According to r²SCAN, GaP3N6 (space group Fdd2) has an atomic volume of 11 Å³ per atom.
Experimentally, MoF3 (R-3c) has a volume of 14.10 Å³/atom (diffraction). At the r2SCAN+U level, MoF3 (space group R-3c) shows an atomic volume of 14 Å³ per atom.
According to optB86b-vdW, Pt3Zn2Ga (space group Pmmm) has an atomic volume of 14 Å³ per atom.
When SbAs (R-3m) is measured, the volume is 25.35 Å³/atom (diffraction). According to r²SCAN, SbAs (space group Pnma) has an atomic volume of 29 Å³ per atom.
According to r2SCAN+rVV10, AgBi4Te2 (space group R3m) has an atomic volume of 32 Å³ per atom.
According to r²SCAN, CaMg4PdAl (space group Cmcm) has an atomic volume of 21 Å³ per atom.
At the r²SCAN level, KNa4LiAlAs3 (space group P-1) shows an atomic volume of 24 Å³ per atom.
At the HSEsol level, PbGa4S4 (space group Pa-3) shows an atomic volume of 22 Å³ per atom.
At the r²SCAN level, Mg2TiNi2 (space group P-3m1) shows an atomic volume of 16 Å³ per atom.
According to r2SCAN+U, Cu2ZnTi2Ta2O12 (space group Pnnn) has an atomic volume of 11 Å³ per atom.
At the HSEsol level, CuTa3O8 (space group P2_1/c) shows an atomic volume of 11 Å³ per atom.
According to r²SCAN, Mo5Ru3Al2 (space group P4/mmm) has an atomic volume of 15 Å³ per atom.
According to r2SCAN0, SrMg2O3 (space group Immm) has an atomic volume of 12 Å³ per atom.
According to r2SCAN+rVV10, ThB2C (space group Cmmm) has an atomic volume of 13 Å³ per atom.
According to r²SCAN, MgGe (space group P4/mmm) has an atomic volume of 19 Å³ per atom.
At the r2SCAN+rVV10 level, Ag3Au3Ge10P12 (space group R3m) shows an atomic volume of 19 Å³ per atom.